Calculated properties

Ni2Si [Fm-3m] by DFT-PBEsol (remark: doubtful: it includes the strain energy of another functional's geometry) -> formation energy -0.4 eV atom⁻¹ [measured: Ni2Si (Pnma): formation enthalpy = -33.6 kcal/mol (298 K)]
GeSi2 [#2] by PBE+D2 -> calculated largest energy gap near the Fermi level 0.525 eV, calculated HOMO-LUMO gap 0.525 eV
PNbS4 [#82], (100) facet, 8.4 Å thick film by revPBE (remark: doubtful: the cells may differ in a second way, such as a distortion that only some of them made, so their differences needn't come from the stated change) -> VBM depth below vacuum 5.8 eV
CuAgZn4In2Se8 [#38] by PET-MAD-S 1.6 (machine-learned potential) -> transverse acoustic velocity vT in polycrystalline form 2.009 km/s, θD from elastic constants 231.1 K
Ga3Sn intermetallic, slab cut parallel to the (010) plane, thickness ≈ 8 Å, indices referred to the ordered cell, Pb substituted for the outermost Sn by DFT-PBEsol -> workfunction 4.1 eV
GaAl4As5 [Cm], (010) surface, 6.0 Å film by optB88-vdW -> electron affinity (EA) 5.0 eV
AlInI6O18 [#143] by PBEsol+D3(BJ) (remark: doubtful: it includes the strain energy of another functional's geometry) -> energy relative to the composition-weighted average of AlI3O9 and InI3O9 in their P63 forms 3.061 meV/atom
SnSiO4 [Cmmm], (010) surface, 13.0 Å film by RPBE (remark: doubtful: it includes the strain energy of another functional's geometry) -> surface energy γ 0.8 J/m2
ZrNCl [R-3m], sheet, 1 layer by r2SCAN+rVV10 -> calculated electronic band gap 2.2 eV [measured: bulk ZrNCl (R-3m): band gap = 2.5 eV]
BaSr2MgGe2O8 [#164], O-site N (2-fold site), 1/16 substitution by DFT (LDA) -> net μ_spin per cell 1 μ_B, maximum site-projected spin moment 0.736 μ_B
hafnium tin platinum selenide (Hf2Sn2PtSe10) [#156], Se-site Cl (site 3 of 10), doped with 10% chlorine by rSCAN -> calculated HOMO-LUMO gap 0.000 eV
graphite (C) [#194], 2D form, number of layers: 2 by HSEsol (remark: doubtful) -> workfunction 4.4 eV [measured: C (bilayer graphene, P63/mmc): work function = 4.69 eV (few layers, 2 layers, 300 K, scanning Kelvin probe microscopy)]
ordered TiSi0.5Ge1.5 [#13], (001) facet, 8.7 Å thick film by DFT-PBEsol -> density of states N(E) averaged over approximately EF ± 0.2 eV 0.745 states/eV per atom
Ag [Fm-3m], (111) surface, 9.6 Å film by DFT (r2SCAN) -> workfunction 4.4 eV [measured: work function = 4.5 eV (single crystal, (111) face, 298 K, UPS secondary electron cutoff)]
rock-salt HfN [#225], neutral N vacancy, 32-site supercell by DFT (r2SCAN) -> density of states N(E) averaged over approximately EF ± 0.4 eV 0.311 states/eV per atom
HfZr3 [P63/mmc], (0001) surface, 5.1 Å film by DFT-PBEsol -> workfunction 4.2 eV
tantalum phosphide (TaP) [#187], Ta-site Mo, -1.2% (0001) epitaxial strain, dopant fraction 1/18 by WC (remark: doubtful: it includes the strain energy of another functional's geometry) -> substitutional energy 0.5 eV
Hf2ZrS4Se2 [#12] by PBE+D3(BJ) (remark: doubtful) -> orientationally averaged electronic relative permittivity εr,∞ 10.60, orientationally averaged refractive index in the long-wavelength limit 3.255
PdSeS [#19] by DFT-PBEsol -> length of lattice vector a 5.619 Å, b 5.719 Å, lattice parameter c 7.412 Å, D_calc 6.064 g/cm³, mean nearest-neighbour (NN) spacing 2.280 Å, smallest interatomic separation 2.256 Å
NiAg intermetallic [#166] by DFT (LDA) -> Fermi velocity averaged over the Fermi surface 3.020 10⁵ m/s
MnCo intermetallic [#187], (11-20) facet, 7.3 Å thick film by DFT-PBE (remark: doubtful) -> workfunction 4.0 eV
wurtzite GaP [#186], (11-20) facet, 7.8 Å thick film by DFT-PBEsol -> calculated electronic band gap 1.7 eV [measured: GaP (P63mc): band gap = 2.19 eV (nanostructure, film, 10 K, photoluminescence excitation)]
zinc-blende MgSe [#216], (110) facet, 4.2 Å thick film by DFT-PBEsol -> electron affinity (EA) 3.4 eV
Mo2S2TeSe [#156], neutral Mo-on-Se antisite defect (site 2 of 2), 36-site supercell by DFT (LDA) -> net μ_spin per cell 1.952 μ_B, maximum site-projected spin moment 1.407 μ_B
Mg6AsP2Br3 [#155] by DFT-PBEsol -> volume per atom 25 Å3/atom
ScBi2FeO6 [R3], Cd substituting for Bi (site 2 of 2), 1 in 6 by DFT-PBEsol -> calculated largest energy gap near the Fermi level 0.339 eV
orthorhombic PtSi [#62], (010) facet, 10.8 Å thick film by DFT-PBEsol -> density of states N(E) averaged over approximately EF ± 0.2 eV 0.321 states/eV per atom
In4TeSeS2 [P3m1] by DFT (LDA) -> formation energy -0.5 eV atom⁻¹
Mo3MnAl2 intermetallic [#99] by MACE-MPA-0 (machine-learned potential) -> formation energy -0.2 eV atom⁻¹
alpha-PbO [P4/nmm], Sn substituting for Pb, 1 in 16 by PET-OMat-S (machine-learned potential) (remark: doubtful: it includes the strain energy of another functional's geometry) -> substitutional energy -0.4 eV
Pb3S2Se [#12] by hybrid DFT (HSE06) -> calculated electronic band gap 0.9 eV
nickel phosphide (Ni2P) [#157], neutral Ni vacancy (4-fold site), 27-site supercell by DFT-PBE -> average outward displacement of the defect's nearest neighbors -0.076 Å, maximum displacement of a host atom from its unrelaxed position 0.153 Å